Q: What does PBE give for In2GaPAs2 [Imm2, orthorhombic] (remark: doubtful)?
A: The elastic-constant Debye temperature TD is 275.4 K.

Q: What does r2SCAN give for ordered Si0.5Ge0.25Sn0.25(11-20) surface [P3m1, trigonal] (hydrogen-terminated film, 4.1 Å thick)?
A: The electron affinity is 2.5 eV.

Task: estimate the PBEsol result for the (010) surface of NaLiS2 [C2/m] (6.9 Å film).
Answer: electron affinity 3.7 eV

In experiments on Ta2C (P-3m1), the formation enthalpy is -51 kcal/mol (298 K).
Q: What does r2SCAN give for α-Ta2C [P-3m1]?
A: The formation enthalpy is -0.7 eV atom⁻¹.

Task: estimate the PBE+D3 result for neutral V_Te (next to 2 Lu and 4 Te) in a sheet of LuLaTe6 (supercell of 32 atoms) (remark: doubtful).
Answer: work function φ 5.2 eV

Task: estimate the PBEsol result for PbFe2SnO6 [R3, rhombohedral].
Answer: maximum spin magnetic moment on a single atom 3.677 Bohr magnetons

Q: What does rVV10 give for a freestanding sheet of CdGeSe3 [R3m, rhombohedral] (2 ML)?
A: The average nearest-neighbor distance is 2.716 angstrom, the thickness between the outermost atoms is 15.37 angstrom and the average interlayer spacing is 8.829 angstrom.

Task: estimate the PBE result for the (11-20) surface of ScNbCo2Sb2 [R3m] (4.2 Å film).
Answer: electron affinity 3.6 eV

Task: estimate the vdW-DF2 result for a (100)-oriented slab of vanadium dioxide (roughly 11 Å in thickness, outermost O sites occupied by S).
Answer: calculated band-gap energy 0.0 eV

Experiment gives SnS2 (P-3m1) an electron affinity of 4.16 eV (single crystal, 300 K, slight surface contamination, possible band bending, XPS and IPES).
Task: estimate the r2SCAN result for a freestanding sheet of 2H-tin(IV) sulfide [P-3m1, trigonal] (number of layers: 1).
Answer: electron affinity 5.1 eV

Q: What does LDA give for Ge3SSeTe [P3m1]?
A: The calculated largest eigenvalue gap in the neighborhood of the Fermi level is 0.434 eV and the calculated E_LUMO − E_HOMO is 0.434 eV.

Task: estimate the revPBE result for Cd3S2Se(11-20) surface [P3m1, trigonal] (8.5-Å-thick slab).
Answer: electron affinity 4.1 eV

Task: estimate the PBE result for neutral V_P in Hf2Si2PI [P4mm, tetragonal] (supercell of 24 atoms).
Answer: density of states within about 0.4 eV of the Fermi energy 0.376 states/eV per atom

Task: estimate the PBE result for V substituting for Mo (site 1 of 3) in WMo3Se2Te6 [P3m1] (1 in 9) (remark: doubtful: it includes the strain energy of another functional's geometry).
Answer: ΔE_sub -0.4 eV

Q: What does PBEsol give for a neutral H interstitial in CuAu-ordered GaAlN2 [P-4m2] (32-atom cell)?
A: The maximum host-atom displacement Δr_max is 0.279 angstrom.

Q: What does optB86b-vdW give for NaAlGe [P4/nmm, tetragonal]?
A: The calculated band-gap energy is 0.0 eV.

Task: estimate the r2SCAN result for Al_Si (site 1 of 4) in Ti3IrSi4 [Pm, monoclinic] (on 1 of 16 sublattice sites).
Answer: density of states within about 0.4 eV of the Fermi energy 0.505 states/eV per atom

Q: What does PET-OMat-S (machine-learned potential) give for In2GaAl2Sb5 [R3m]?
A: The single-crystal elastic constant C44 is 20.35 GPa.

Q: What does PBEsol give for S_P (next to 3 Ta and 3 W) in TaWMoP3 [P3m1, trigonal] (on 1 of 12 sublattice sites)?
A: The density of states within about 0.4 eV of the Fermi energy is 0.437 states/eV per atom.

Task: estimate the PET-OMat-S (machine-learned potential) result for neutral V_Ba in barium manganese arsenide [I4/mmm, tetragonal] (25-atom supercell, elemental reference states).
Answer: defect formation enthalpy ΔHf 2.1 eV

Task: estimate the PBEsol result for neutral S_i in Rb4VS4 [P-43m, cubic] (supercell of 36 atoms).
Answer: density of states within about 0.4 eV of the Fermi energy 0.286 states/eV per atom, degree of spin polarisation around EF 61.79 %, total spin moment per cell 1.833 Bohr magnetons and maximum spin magnetic moment on a single atom 0.854 Bohr magnetons

Q: What does PBEsol give for IrCu2Al3(010) surface [Cmmm, orthorhombic] (12.5-Å-thick slab)?
A: The work function φ is 4.8 eV.

Task: estimate the r2SCAN result for ThB12 [Fm-3m].
Answer: formation enthalpy -0.3 eV atom⁻¹

Task: estimate the MACE-MPA-0 (machine-learned potential) result for I_Te in rhombohedral germanium monotelluride (on 1 of 16 sublattice sites).
Answer: ΔE_sub 0.1 eV

Task: estimate the HSEsol result for TiPtSi(010) surface [Pnma, orthorhombic] (7.6-Å-thick slab).
Answer: work function φ 4.7 eV

Task: estimate the PET-MAD-S 1.6 (machine-learned potential) result for Ga_Ge in ordered Ge0.5Si0.5O2 [P-42_1m, tetragonal] (on 1 of 4 sublattice sites).
Answer: ΔE_sub 1.4 eV

Q: What does PBE give for the (100) surface of Si2CGe [Pmn21] (12.4 Å film)?
A: The electron affinity is 4.7 eV.

Experimentally, TiN (Fm-3m) has a volume of 9.51 Å³/atom (diffraction).
Task: estimate the MEAM (force field) result for titanium mononitride.
Answer: average volume per atom 10 A^3/atom

Q: What does HSE06 give for Ag_Cd in CdHgSTe [R3m, rhombohedral] (on 1 of 7 sublattice sites)?
A: The maximum spin magnetic moment on a single atom is 0.227 Bohr magnetons.

Q: What does PBEsol give for a (100)-oriented slab of WGeSi (roughly 8 Å in thickness, outermost Ge sites occupied by Pd)?
A: The density of states within about 0.2 eV of the Fermi energy is 0.723 states/eV per atom.

Q: What does r2SCAN give for Mg6CdHgF16 [C2/m, monoclinic]?
A: The mean nearest-neighbour (NN) distance of cadmium for a coordination number of 6 is 2.225 angstrom and the mean nearest-neighbour (NN) distance of mercury for a coordination number of 6 is 2.288 angstrom.

Q: What does HSE06@PBE give for NbNO(110) surface [I4_1md, tetragonal] (7.0-Å-thick slab)?
A: The ionisation energy is 7.1 eV.